Calculated properties

At the LDA level, monoclinic Mo4 Nb1 Ta1 Ti2 (space group P2/m) ((1+1) SL) (remark: doubtful: it includes the strain energy of another functional's geometry) shows a heat of formation of -0.07 eV atom⁻¹.
According to revTPSS, TaVN2 (space group Imm2) (remark: doubtful: it includes the strain energy of another functional's geometry) has a heat of formation of -1.21 eV atom⁻¹.
At the PBE level, hexagonal Ir1 Pd1 (space group P-6m2) ((3+3) SL) shows a heat of formation of 0.08 eV atom⁻¹.
According to r2SCAN, CuAgIn5Sn (space group P4mm) (1 + 1 superlattice) has a heat of formation of 0.06 eV atom⁻¹.
According to PBEsol, cubic Laves phase YIr2 has a heat of formation of -0.80 eV atom⁻¹. Experiment gives it a formation enthalpy of -178 kJ/mol (give or take 0.029, by direct-synthesis calorimetry).
At the PBEsol level, monoclinic C1 Mo1 N1 Ta2 W1 (space group Pm) ((1+1) SL) shows a heat of formation of -0.52 eV atom⁻¹.
At the PBEsol level, HfTiCN (space group P3m1) (remark: doubtful: it includes the strain energy of another functional's geometry) shows a heat of formation of -1.26 eV atom⁻¹.
According to AM05, trigonal Au6 Br1 I1 P2 Rb2 (space group P3m1) ((1+1) SL) has a heat of formation of -0.21 eV atom⁻¹.